Within rev-vdW-DF2, the (010) surface of Ag2CuSn in P21/m (9.1 Å film) is found to have an electron work function of 4.61 eV.

The neutral point defect V$_{\mathrm{Se}}$ (next to 3 Ga) in a sheet of ordered In$_{0.5}$Ga$_{0.5}$Se (48-atom host supercell) was studied in DFT (PBEsol), where its calculated widest gap in the density of states around E$_{F}$ equals 1.228 eV and its calculated ε(lowest unoccupied) − ε(highest occupied) equals 1.228 eV.

Within DFT (PBE), the tetragonal IrCoSi$_{4}$(101) surface in P4/mmm (t$_{film}$ = 12.8 Å) is found to have a surface energy γ of 1.09 J/m^2.

triclinic ZnHgCdTe$_{3}$ in P1 was studied in DFT (PBEsol), where its ρ$_{calc}$ equals 6.587 g cm⁻³, its nearest-neighbor distance averaged over all atoms equals 2.689 angstrom, its unit-cell edge length a equals 7.764 angstrom, its unit cell dimension b equals 7.768 angstrom, its cell length c equals 7.782 angstrom and its mean bond length at the Cd site for 4-fold coordination equals 2.805 angstrom.

Within GFN1-xTB (tight binding), triclinic SnGeSi$_{8}$C$_{10}$ in P1 is found to have an atomic volume of 11.5 A^3/atom.

Within MACE-MPA-0 (machine-learned potential), the cubic indium nitride(110) surface (t$_{film}$ = 3.5 Å) is found to have a surface energy γ of 0.99 J/m^2.

Experimentally, SnS2 (berndtite, P-3m1) has a band gap of 2.1 eV. tetragonal SnS$_{2}$ (tin disulfide) in I4$_{1}$/amd was studied in HSE06 hybrid DFT, where its calculated widest gap in the density of states around E$_{F}$ equals 2.013 eV and its calculated ε(lowest unoccupied) − ε(highest occupied) equals 2.013 eV.

Within HSE06 hybrid DFT, a 2D form of W$_{2}$MoS$_{3}$Te$_{3}$ (remark: doubtful) is found to have an electron affinity (EA) of 4.55 eV.

Within HSE06@PBE, the tetragonal Zn$_{2}$GeS$_{4}$(101) surface in I-42m (t$_{film}$ = 14.0 Å) is found to have a valence band maximum below the vacuum level of 6.99 eV.

Si8Ge6SnC in Cm was studied in DFT (PBEsol), where its mean bond length at the Sn site for 4-fold coordination equals 2.543 angstrom and its mean bond length at the C site for 4-fold coordination equals 2.080 angstrom.

rhombohedral GaIn$_{2}$AlO$_{6}$ in R3 was studied in HSE06@PBE, where its calculated VBM–CBM gap equals 3.48 eV.

the hexagonal TaSi(0001) surface in P6$_{3}$/mmc (t$_{film}$ = 9.8 Å) was studied in DFT (PBE), where its electron work function equals 4.69 eV.

A neutral Te vacancy in PbSnSTe in R3m (28-atom cell) was studied in DFT (PBE) (remark: doubtful), where its total spin moment per cell equals 0.242 Bohr magnetons and its maximum site-projected spin moment equals 0.010 Bohr magnetons.

Within DFT (PBEsol), rhombohedral Sc$_{3}$InO$_{6}$ in R3 is found to have an atomic volume of 11.9 A^3/atom.

orthorhombic CaZrO$_{3}$ (calcium zirconate) in Imma was studied in PBE+U, where its effective mass of electrons equals 0.69 m_0.

A sheet of Sn2S2TeSe was studied in DFT (PBEsol) (remark: doubtful: the cell and its end members may not have kept one structure), where its mixing energy relative to isostructural SnSSe and SnSTe sheets equals 4.083 meV atom⁻¹.

Within r2SCAN meta-GGA, the (100) surface of θ-Al2O3 in C2/m (11.6 Å film) is found to have a valence band maximum below the vacuum level of 7.23 eV.

Within DFT (PBEsol), orthorhombic ordered Ta$_{0.5}$Nb$_{0.5}$B in Amm2 is found to have a lowest ω$_{opt}$(Γ) (< 0 if imaginary) of 203.2 cm-1.

Within vdW-DF-cx, a 2D form of monoclinic ReMoS$_{4}$ in Cm (number of layers: 1) is found to have an electron work function of 4.55 eV.

Within r2SCAN meta-GGA, a neutral Se vacancy (next to 6 Cd) in Cd3MgSe4 in R-3m (32-atom cell) is found to have an average outward movement of the atoms coordinating the defect site of 0.080 angstrom and a largest displacement magnitude among host-lattice atoms of 0.081 angstrom.

Within DFT (PBE), the point defect Mg$_{\mathrm{Ag}}$ in hexagonal AgSrAs in P6$_{3}$/mmc (1 out of 8) (remark: doubtful: it includes the strain energy of another functional's geometry) is found to have a substitution energy of 0.41 eV.

tetragonal Bi$_{2}$Fe$_{2}$CuAu in P-4m2 was studied in DFT (PBE), where its atomic volume equals 18.8 A^3/atom.

Within r2SCAN meta-GGA, the trigonal Al$_{2}$GaP$_{2}$As(11-20) surface in P3m1 (t$_{film}$ = 3.9 Å) is found to have a calculated VBM–CBM gap of 2.32 eV.

the tetragonal Sr$_{2}$K$_{5}$As$_{3}$(100) surface in I4/mmm (t$_{film}$ = 10.8 Å) was studied in DFT (PBEsol), where its nearest-neighbor distance averaged over all atoms equals 3.222 angstrom, its extent of the slab's atomic coordinates along the surface normal equals 8.834 angstrom and its closest atom–atom distance equals 3.057 angstrom.

Experimentally, bulk SiO2 (P42/mnm) has an optical gap of 8.75 eV (single crystal, 290 K, optical absorption threshold). Within HSE06@PBE, the α-cristobalite silica(001) surface in P4$_{1}$2$_{1}$2 (t$_{film}$ = 7.0 Å) is found to have a calculated minimum direct band gap of 5.522 eV.

The (11-20) surface of rhombohedral FePd (iron palladium) in R-3m (t$_{film}$ = 9.5 Å) was studied in revPBE, where its total magnetic moment per atom equals 1.66 μB/atom.

Within HSE06@PBE, the rhombohedral AlGaO$_{3}$(11-20) surface in R3c (t$_{film}$ = 4.9 Å) is found to have an electron affinity (EA) of 4.43 eV.

Within rev-vdW-DF2, tetragonal Hf$_{2}$CN in P4/mmm is found to have an average DOS within approximately ±0.4 eV of the Fermi level of 0.216 states/eV per atom.

trigonal MoTiC in P3m1 was studied in r2SCAN+rVV10, where its average DOS within approximately ±0.2 eV of the Fermi level equals 0.469 states/eV per atom and its average v$_{F}$ equals 2.088 10⁵ m/s.

Within r2SCAN+SOC, the rhombohedral ZnSiSb$_{2}$(11-20) surface in R3m (t$_{film}$ = 4.3 Å) is found to have an electron affinity (EA) of 4.42 eV.

Within HSE06 hybrid DFT, tetragonal SnZn$_{4}$SiO$_{8}$ in I-4 is found to have a calculated widest gap in the density of states around E$_{F}$ of 3.610 eV and a calculated ε(lowest unoccupied) − ε(highest occupied) of 3.610 eV.

the trigonal Sr$_{2}$H$_{3}$I(11-20) surface in P-3m1 (t$_{film}$ = 8.5 Å) was studied in r2SCAN meta-GGA (remark: doubtful: it includes the strain energy of another functional's geometry), where its surface energy γ equals 0.45 J/m^2.